Computed values

Crystal  Symmetry  Case  Functional  Remark  Result  experimental value
orthorhombic YZn2Ga  Cmcm  (111) surface  DFT (r2SCAN)  -  surface energy 1.24 J/m²  -
GaSeCl  P3m1  -  HSE06+D3  -  computed smallest direct gap 3.36 eV; density ρ 4.02 g/cm3  GaSeCl (phase not stated): density 3.54 g/cm³
monoclinic SmS2  C2/m  temperature: 300, mass of: S, mass: 133.0  Boltzmann equation in r2SCAN, with S's mass set to 133  -  relative coherence contribution to the lattice thermal conductivity at 300 K (BTE, r2SCAN, one element's mass changed) 1.77 %; four-phonon contribution to the total scattering rate of heat-carrying phonons at 300 K with one element's mass modified (BTE, r2SCAN) 4.6 %; κ-weighted median phonon MFP at 300 K with mass substitution on one element (Boltzmann transport, r2SCAN meta-GGA) 24.3 nm; BTE-calculated LTC along the a axis at 300 K using r2SCAN with one element assigned a different mass 5.26 W m⁻¹ K⁻¹; r2SCAN lattice thermal conductivity κ_lat in the b direction at 300 K from the Boltzmann transport equation with one element's mass altered 4.19 W m⁻¹ K⁻¹; c-axis lattice thermal conductivity at 300 K from the Boltzmann transport equation in r2SCAN with the atomic mass of one element altered 5.24 W m⁻¹ K⁻¹  -
CuAu-ordered CuAlSe2  P-4m2  -  r2SCAN+rVV10  -  density ρ 4.84 g/cm3; ΔE vs. competing phases 12 meV per atom; atomization energy per atom 4.05 eV per atom  CuAlSe2 (chalcopyrite, I-42d): density 4.7 g/cm³
rhombohedral TiW3  R-3m  (11-26) surface  DFT (r2SCAN)  -  surface energy 3.42 J/m²  -
monoclinic CsMnGaF7  C2  -  r2SCAN+U  -  ΔHf -2.93 eV per atom  -
2H-SiC  P63mc  -  DFT (r2SCAN)  -  density ρ 3.22 g/cm3; ΔE vs. competing phases -295 meV per atom; atomization energy per atom 6.44 eV per atom  density 3.2 g/cm³ (2H wurtzite, single crystal, X-ray density, X-ray diffraction); SiC (phase not stated): cohesive energy 6.34 eV per atom (bulk 3D crystal)
tetragonal CoFe3Rh8O16  P-4m2  -  r2SCAN+U  -  largest local moment 3.33 μB; magnetization 0.04 T; min(E_non-FM) − EFM -6 meV per magnetic atom  -
orthorhombic LaNi2CuZn2  Cmmm  -  DFT (PBEsol)  -  density ρ 8.15 g/cm3; ΔE vs. competing phases 27 meV per atom; density of states at the Fermi level 0.55 per eV per atom  -
trigonal AlSi3C3N  P3m1  (10-10) surface  DFT (r2SCAN)  may be polar  surface energy 2.67 J/m²  -
tetragonal Be2SnGeP4  I-4  -  AMSET without the carriers' screening of phonons (r2SCAN's bands fitted to HSE06's, with spin-orbit coupling)  -  n-type carrier mobility at 900 K computed with AMSET 58 cm²/(V s); AMSET-calculated power factor (PF) at 900 K, maximised over electron concentration 67.5 μW/(cm K²); Seebeck coefficient calculated with AMSET at 900 K and an electron concentration of 10¹⁹ cm⁻³ -454 μV K⁻¹; maximum figure of merit zT under electron doping at 900 K using an assumed lattice thermal conductivity 1.68; AMSET-calculated n-type mobility at 900 K along the axis with the second-highest mobility 75 cm²/(V s); electron POP scattering rate at 900 K (undoped crystal) 51.5 per ps  -
Cu37Ga9Si6  R3m  -  DFT (r2SCAN)  -  V/N 12.2 A^3/atom  -
monoclinic BaV4O9  P2/c  -  r2SCAN+U  -  V/N 12.0 A^3/atom  volume 11.66 Å³/atom (100 K, diffraction)
Sc2ON  P4/mmm  -  DFT (r2SCAN)  -  ΔHf -2.75 eV per atom  -
monoclinic CsReO4  P2_1/c  -  PBE0  -  computed band-gap energy 7.08 eV  -
orthorhombic MgHfTiZnAl4  Pmm2  spin-orbit: if heavy  the bands' velocities (r2SCAN, with PBEsol's spin-orbit correction)  -  ωp (r2SCAN + SOC correction, if any) 4.57 eV  -
rhombohedral FeAu2RhO4  R-3m  -  r2SCAN+U  -  computed smallest direct gap 0.88 eV  -
monoclinic Al2SiO5  C2/c  -  DFT (r2SCAN)  -  density ρ 3.71 g/cm3; ΔE vs. competing phases 33 meV per atom; atomization energy per atom 6.42 eV per atom  Al2SiO5 (andalusite, Pnnm): density 3.145 g/cm³ (natural chiastolite, crystal density)
rhombohedral CaNd3Te4  R-3m  -  DFT (r2SCAN)  -  density ρ 6.34 g/cm3; ΔE vs. competing phases 8 meV per atom; density of states at the Fermi level 0.51 per eV per atom  -
Mg2Cu3Ge  R-3m  -  DFT (r2SCAN)  -  shear elastic modulus 63 GPa; Young's modulus of elasticity 158 GPa  -
tetragonal Hf2MoTe2  I4/mmm  -  optB86b-vdW  -  ΔHf -0.54 eV per atom  -
monoclinic Ti2PoO6  C2/c  -  hybrid DFT (HSE06)  -  computed band-gap energy 3.05 eV  -
MgTa3B8  P6/mmm  -  DFT (r2SCAN)  -  density ρ 9.95 g/cm3; ΔE vs. competing phases 55 meV per atom; atomization energy per atom 6.89 eV per atom; density of states at the Fermi level 0.20 per eV per atom  -
monoclinic Sr3TeO6  P2_1/c  -  hybrid DFT (HSE06)  -  computed smallest direct gap 5.42 eV; density ρ 5.44 g/cm3; ΔE vs. competing phases -174 meV per atom  -
LiN2  R-3m  -  vdW-DF3-opt2  -  V/N 9.3 A^3/atom  -
orthorhombic SmInS3  Pnma  -  HSE06+D3  4f levels left out  computed smallest direct gap 2.76 eV  -
InIr3S6  I41/amd  temperature: 300, mass of: S, mass: 96.0  Boltzmann equation in r2SCAN+rVV10, with S's mass set to 96  -  relative coherence contribution to the lattice thermal conductivity at 300 K (BTE, r2SCAN, one element's mass changed) 2.00 %; four-phonon contribution to the total scattering rate of heat-carrying phonons at 300 K with one element's mass modified (BTE, r2SCAN) 2.0 %; κ-weighted median phonon MFP at 300 K with mass substitution on one element (Boltzmann transport, r2SCAN meta-GGA) 152.8 nm; BTE-calculated LTC along the a axis at 300 K using r2SCAN with one element assigned a different mass 12.10 W m⁻¹ K⁻¹; r2SCAN lattice thermal conductivity κ_lat in the b direction at 300 K from the Boltzmann transport equation with one element's mass altered 12.10 W m⁻¹ K⁻¹; c-axis lattice thermal conductivity at 300 K from the Boltzmann transport equation in r2SCAN with the atomic mass of one element altered 9.15 W m⁻¹ K⁻¹  -
wurtzite LiF  -  -  HSEsol  -  computed band-gap energy 9.97 eV  LiF (NaCl structure, Fm-3m): band gap 13.6 eV
monoclinic RaMoO4  P2_1/c  -  r2SCAN+U  -  ΔHf -2.55 eV per atom  -
tetragonal ReF4  I4/mmm  -  optB86b-vdW  -  density ρ 7.03 g/cm3; ΔE vs. competing phases 235 meV per atom  ReF4 (phase not stated): density 7.49 g/cm³
monoclinic Ni2Ge3O8  C2/m  (100) surface  r2SCAN+U  -  surface energy 0.69 J/m²  -
tetragonal HfSe  P4/nmm  -  r2SCAN+D4  -  magnetic moment per atom 0.00 Bohr magnetons per atom  -